- gamma-stannous fluoride: PET-MAD-S 1.6 (machine-learned potential) E_f -2.41 eV atom⁻¹ [experiment: SnF2 (monoclinic, C2/c): formation enthalpy -649 kJ/mol]
- monoclinic HfSn₂Se₆ [No. 12]: MACE-MPA-0 (machine-learned potential) (remark: doubtful: it includes the strain energy of another functional's geometry) E_f -0.64 eV atom⁻¹
- hexagonal niobium diselenide [No. 194], two-dimensional crystal, 1 layer: rVV10 (remark: doubtful: it includes the strain energy of another functional's geometry) E_f -0.68 eV atom⁻¹
- rhombohedral Cd₂Zn₃S₄Se [No. 160]: PET-OMat-S (machine-learned potential) E_f -0.70 eV atom⁻¹
- TaWSe4 [Pmmn]: LDA (remark: doubtful: it includes the strain energy of another functional's geometry) E_f -0.71 eV atom⁻¹
- triclinic Ca₃CdC₄O₁₂ [No. 2]: PBE E_f -2.06 eV atom⁻¹
- monoclinic In₃Ga₂Al₃P₈ [No. 8]: r2SCAN (remark: doubtful: it includes the strain energy of another functional's geometry) E_f -0.53 eV atom⁻¹
- OsPt4 [R-3m]: r2SCAN (remark: doubtful: it includes the strain energy of another functional's geometry) E_f 0.04 eV atom⁻¹
- NbW3S8 [Cm]: LDA (remark: doubtful: it includes the strain energy of another functional's geometry) E_f -1.17 eV atom⁻¹
- monoclinic zirconia [No. 12]: LDA (remark: doubtful: it includes the strain energy of another functional's geometry) E_f -3.77 eV atom⁻¹ [experiment: ZrO2 (phase not stated): formation enthalpy -1097.5 kJ/mol, or -3.7915 eV/atom (single crystal, 298.15 K, combustion calorimetry)]
- monoclinic Sb₄SSe₂Te₃ [No. 8], two-dimensional crystal, 1 layer: PBE+D3(BJ) E_f -0.14 eV atom⁻¹
- orthorhombic MnFe₂Pt₃Ni₆ [No. 25]: PBEsol E_f -0.17 eV atom⁻¹
- monoclinic Mg₃ZnSi₄O₁₂ [No. 5]: PBEsol E_f -2.69 eV atom⁻¹
- orthorhombic ScInN₂ [No. 59]: LDA E_f -1.15 eV atom⁻¹
- SiGe2N4 [Fd-3m]: revPBE (remark: doubtful: it includes the strain energy of another functional's geometry) E_f -0.02 eV atom⁻¹
- spinel zinc indate: PBE+D3(BJ) E_f -1.51 eV atom⁻¹
- hexagonal CrMo₃C₂N₂ [No. 187]: r2SCAN (remark: doubtful: it includes the strain energy of another functional's geometry) E_f -0.27 eV atom⁻¹
- monoclinic Ni₄SiGe₃ [No. 6]: r2SCAN (remark: doubtful: it includes the strain energy of another functional's geometry) E_f -0.31 eV atom⁻¹
- rhombohedral Ca₂Ir₃O₈ [No. 166]: optB86b-vdW (remark: doubtful: it includes the strain energy of another functional's geometry) E_f -1.63 eV atom⁻¹
- rhombohedral MgGeSi₂O₆ [No. 146]: MS2 (remark: doubtful: it includes the strain energy of another functional's geometry) E_f -2.27 eV atom⁻¹
- trigonal MoW₂O₉ [No. 164]: PBEsol E_f -2.11 eV atom⁻¹
- monoclinic TaNbAl₆ [No. 12]: PBE E_f -0.37 eV atom⁻¹
- NiPt [P-6m2]: PET-OMat-S (machine-learned potential) E_f -0.02 eV atom⁻¹ [experiment: NiPt (P4/mmm): formation enthalpy -19 kJ/mol (298 K, calorimetry)]
- triclinic Si₃GeN₄O₂ [No. 1]: PBE E_f -1.32 eV atom⁻¹
- orthorhombic platinum tetrafluoride [No. 43]: SevenNet-l3i5 (machine-learned potential) E_f -1.26 eV atom⁻¹ [experiment: formation enthalpy -681.2 kJ/mol, or -1.412 eV per atom (at 298 K, by solution calorimetry)]
- CdHg4STe4 [Cm]: PBEsol E_f -0.18 eV atom⁻¹
- MnFe2Co [P4mm]: LDA (remark: doubtful: it includes the strain energy of another functional's geometry) E_f 0.04 eV atom⁻¹
- Ga6AsP2Sb3 [P31m]: PET-OMat-S (machine-learned potential) E_f -0.20 eV atom⁻¹
- La2B4O8BrCl [P1]: MACE-MPA-0 (machine-learned potential) E_f -2.85 eV atom⁻¹
- monoclinic PtNi₄ [No. 12]: MACE-MPA-0 (machine-learned potential) E_f -0.03 eV atom⁻¹
- monoclinic Hf₂TiSe₆ [No. 12], two-dimensional crystal, 1 layer: r2SCAN+rVV10 (remark: doubtful: it includes the strain energy of another functional's geometry) E_f -1.39 eV atom⁻¹
- hexagonal gallium selenide [No. 194]: PET-MAD-S 1.6 (machine-learned potential) E_f -0.30 eV atom⁻¹ [experiment: GaSe (phase not stated): formation enthalpy -158.99 kJ/mol (298 K)]